formula & symmetry & system & method & remark & result & observed \\
\hline
trigonal BeZnO2 & P3m1 & +1.5% (0001) biaxial strain & GGA-PBE & - & strain perpendicular to the (0001) plane -0.779 % & - \\
rhombohedral iron platinum & R-3m & - & GGA-PBE & - & mean atomic volume 14 Å^3/atom & FePt (P4/mmm): volume = 13.70 Å³/atom (diffraction) \\
trigonal Ti2SSe2Te & P3m1 & under biaxial strain of +3% in the (0001) plane, other dimensions fixed & rev-vdW-DF2 & doubtful & electronic density of states near the Fermi level (within about 0.2 eV) 0.503 states/eV per atom & - \\
TaWMo2P4 & Pmm2 & +0.8% biaxial strain in the (001) plane & revPBE & - & electronic density of states near the Fermi level (within about 0.2 eV) 0.381 states/eV per atom & - \\
orthorhombic Hf3N2O3 & Cmc2_1 & - & mBJ & - & computed E_g 4.5 eV & - \\
trigonal In2NP & P3m1 & uniaxially strained by +1.6% along [1-100] & PBE+D3 & - & mean atomic volume 21 Å^3/atom & - \\
Fe2RhNi & P4/mmm & +0.75% uniaxial strain along [001] & GGA-PBE & - & net magnetic moment μ 1.9 μB/atom & - \\
NbNiSi & F-43m & at 6 GPa & revPBE & - & electronic density of states near the Fermi level (within about 0.2 eV) 0.938 states/eV per atom; average Fermi velocity 3.131 10⁵ m/s & - \\
SiGe & P63/mmc & - & MACE-MPA-0 (machine-learned potential) & - & mean atomic volume 18 Å^3/atom & - \\
orthorhombic NaAgH2O2 & P2_12_12 & - & GGA-PBEsol & - & Debye temperature from elastic wave velocities 251.7 K & - \\
hexagonal cesium manganese iodide & P6_3/mmc & +1% (0001) biaxial strain & GGA-PBE & - & computed minimum direct energy gap 1.902 eV & - \\
tetragonal In5PAs4 & I-4 & uniaxially strained by -1% along [100] & DFT-LDA & - & strain energy E_s 0.478 meV/atom; stress along the uniaxial loading direction (positive for tension) -0.521 GPa & - \\